Calculated properties

Ga5Al2P4Sb3 (space group No. 160) by MACE-MPA-0 (machine-learned potential) → volume per atom 24.6 Å³ per atom
NaNi2In2 (space group No. 12), keeping the SrNi2In2 lattice by PET-OMat-S (machine-learned potential) → GH 16.22 GPa, VRH-averaged elastic modulus E 41.87 GPa, Poisson's ratio (Voigt–Reuss–Hill average) 0.291, longitudinal sound speed in the polycrystalline material 3.125 km/s, polycrystalline shear wave velocity 1.696 km/s, θD from elastic constants 201.7 K
SrGa2As2 (space group No. 194) by PET-OMat-S (machine-learned potential) → volume per atom 25.2 Å³ per atom
FeIr4In3 (space group No. 123), +2.4% biaxial strain parallel to (001) by MACE-MPA-0 (machine-learned potential) → volume per atom 16.4 Å³ per atom
Mn2N (dimanganese nitride) (space group No. 58), -1% biaxial strain parallel to (001) by PET-OMat-S (machine-learned potential) → volume per atom 9.6 Å³ per atom
TiHf2VO8 (space group No. 21), -2% biaxial strain parallel to (100) by WC → DOS near EF (about ±0.4 eV) 0.283 states/eV per atom, DOS spin polarization near EF 93.68 %, largest local spin magnetic moment μ_spin 0.908 Bohr magnetons
CaAgAs (space group No. 186) by N12-SX → volume per atom 21.8 Å³ per atom; vs expt.: CaAgAs (P-62m): volume 21.32 Å³/atom (diffraction)
Nb5Ag3 (space group No. 35) by HSE06 → volume per atom 17.6 Å³ per atom
Pd5Si2 (space group No. 15), pressure: 2 GPa by r²SCAN → DOS near EF (about ±0.4 eV) 0.305 states/eV per atom
Sr2PbB3P3O15 (space group No. 5), +1% uniaxial deformation along [100] by r²SCAN (remark: doubtful) → hole effective mass mh* harmonically averaged over directions 1.661 m0
CaMgSn2Al (space group No. 119) by optB88-vdW → enthalpy of formation -0.32 eV per atom
CdZrO3 (cadmium zirconate) (space group No. 62), keeping the CaZrO3 lattice by PBEsol → compression modulus 165 GPa
Ag2O3 (silver(III) oxide) (space group No. 43), +1% biaxial strain parallel to (100) by GW (G₀W₀@HSE06) → calculated smallest valence-to-conduction band gap at the same k-point 1.978 eV
La2AlInO6 (space group No. 148) by r²SCAN → volume per atom 12.5 Å³ per atom
AuIn3P2Te2 (space group No. 115) by r²SCAN → lowest optical-branch frequency at the BZ center (negative for an imaginary mode) 12.94 cm-1
BiSF (space group P63mc) by PET-MAD-S 1.6+D3(BJ) (machine-learned potential) → θD from elastic constants 211.8 K